Computed values

Task: estimate the SevenNet-l3i5 (machine-learned potential) result for MgSe2Te3Zn4 (No. 160) (-2% strain applied along the [1-100] axis).
Answer: volume 27.9 Å^3/atom

Task: estimate the PBEsol result for Al4AsNP2 (No. 6).
Answer: volume 17.9 Å^3/atom

Task: estimate the HISS result for As2Ga3N (No. 44).
Answer: volume 18.0 Å^3/atom

Task: estimate the PBEsol result for Hf2GaSb3 (P-4m2).
Answer: volume 21.5 Å^3/atom

Q: What does HSE06 give for AuInZr (No. 187)?
A: The volume is 20.3 Å^3/atom.

In the lab, S2Ta3 (Aem2) shows a volume of 18.05 Å³/atom (diffraction).
Q: What does HSE06+D3(BJ) give for S2Ta3 (No. 139) (remark: doubtful: this method may have relaxed the cell to another structure than the given one)?
A: The volume is 15.3 Å^3/atom.

Q: What does r2SCAN-L give for MoWZr (No. 107)?
A: The volume is 17.8 Å^3/atom.

Q: What does r²SCAN give for GaIr2Sc (No. 225)?
A: The volume is 15.0 Å^3/atom.

Q: What does LDA give for As2CuGa3Te2 (No. 115)?
A: The volume is 24.0 Å^3/atom.

Task: estimate the PBEsol result for Cu2NiI4 (I-42m).
Answer: volume 28.1 Å^3/atom

Q: What does PBEsol give for NiSi4Ti (No. 166)?
A: The volume is 14.4 Å^3/atom.

Q: What does r2SCAN+rVV10 give for Mo2NiPt (No. 47)?
A: The volume is 14.1 Å^3/atom.

In experiments on LiNi2P2 (I4/mmm), the volume is 13.04 Å³/atom (diffraction).
Q: What does r²SCAN give for LiNi2P2 (Fmmm)?
A: The volume is 12.7 Å^3/atom.

Task: estimate the PBEsol result for WMoSn (I4/mmm) (at 3 GPa).
Answer: volume 18.1 Å^3/atom

As measured, Ni2SnZr (Fm-3m) has a volume of 15.38 Å³/atom (diffraction).
Q: What does vdW-DF3-opt1 give for Ni2SnZr (No. 194)?
A: The volume is 15.5 Å^3/atom.

Task: estimate the r2SCAN+rVV10 result for Al3Sc4 (No. 191).
Answer: volume 20.1 Å^3/atom

Task: estimate the BEEF-vdW result for GaKS3 (No. 36).
Answer: volume 28.3 Å^3/atom

Q: What does rVV10 give for OPt4S2SeTe4 (No. 8)?
A: The volume is 21.7 Å^3/atom.

Task: estimate the PET-MAD-S 1.6 (machine-learned potential) result for AlC4TaTi6 (No. 187).
Answer: volume 12.9 Å^3/atom

Q: What does r2SCAN+D3(BJ)-ATM give for Ru3WO8 (Immm)?
A: The volume is 10.7 Å^3/atom.

Q: What does HISS+SOC give for As2In7Sb5 (No. 160)?
A: The volume is 32.5 Å^3/atom.

Q: What does HSE12s give for AsO2Y2 (No. 139)?
A: The volume is 18.1 Å^3/atom.

Task: estimate the r2SCAN+D3(BJ) result for Cl6Cs2IrNa (No. 225) (+0.8% strain applied along the [110] axis).
Answer: volume 26.8 Å^3/atom

Q: What does r²SCAN give for Ni2Si2Sr (No. 139)?
A: The volume is 16.8 Å^3/atom.

Task: estimate the r²SCAN result for YAgTe2 (P212121).
Answer: volume 30.1 Å^3/atom

Q: What does r²SCAN give for BaBrLuO6 (No. 149)?
A: The volume is 15.7 Å^3/atom.

Task: estimate the vdW-DF3-opt1 result for CsFH (No. 12) (-0.75% strain applied along the [100] axis).
Answer: volume 21.4 Å^3/atom

Task: estimate the MACE-MPA-0 (machine-learned potential) result for CGe3Pb4 (No. 115) (biaxial ε∥ = -3%, (001) plane).
Answer: volume 27.6 Å^3/atom

Experimentally, PbO2 (P42/mnm) has a volume of 13.88 Å³/atom (diffraction).
Q: What does PBEsol give for pyrite-type plumbic oxide?
A: The volume is 12.9 Å^3/atom.

Q: What does PBEsol give for AlF6Sr (No. 225)?
A: The volume is 18.5 Å^3/atom.

Task: estimate the PBEsol result for Sc2S3 (R-3).
Answer: volume 21.1 Å^3/atom

Task: estimate the r²SCAN result for AgCu2In (No. 40).
Answer: volume 15.4 Å^3/atom